Computed values

We ran DFT-PBEsol on NbVO5 [P4/nmm] and found that its V/N is 13.3 Å³/atom.
We ran DFT-HSE06 on CdHg4Se3STe [C2221] (-2% biaxial strain in the (010) plane) and found that its V/N is 29.4 Å³/atom.
When LaTeO [Cmce] (+1.5% biaxial strain parallel to (001)) is calculated with DFT-PBEsol, the V/N is 23.3 Å³/atom.
We ran DFT-PBEsol on BaPd2S4 [P21/m] (+0.8% biaxial strain in the (001) plane) and found that its V/N is 21.6 Å³/atom.
We ran TM on YCuSi [P4/nmm] and found that its V/N is 17.9 Å³/atom. Experiment gives YCuSi (P63/mmc) a volume of 18.49 Å³/atom (diffraction).
When NaVN2 [Fd-3m] is calculated with DFT-r2SCAN, the V/N is 17.1 Å³/atom.
We ran DFT (LDA) on TiAg8 [I4/mmm] and found that its V/N is 16.1 Å³/atom.
We ran DFT-HSE06 on NiCuAl [Imma] (under 3 GPa pressure) and found that its V/N is 12.3 Å³/atom.
We ran DFT-r2SCAN on Ga3PAsSb [P3m1] (uniaxial strain ε = +2% along [0001]) and found that its V/N is 24.2 Å³/atom.
When MgMn2SSe2 [Imm2] is calculated with DFT-HSE06 (remark: not the ground state), the V/N is 25.1 Å³/atom.
We ran PET-OMat-S (machine-learned potential) on MnCo4Te6 [R-3] (-3% biaxial strain parallel to (0001)) (remark: not the ground state) and found that its V/N is 19.3 Å³/atom.
When CaSc2HfO6 [P4/mmm] is calculated with DFT-PBEsol, the V/N is 12.2 Å³/atom.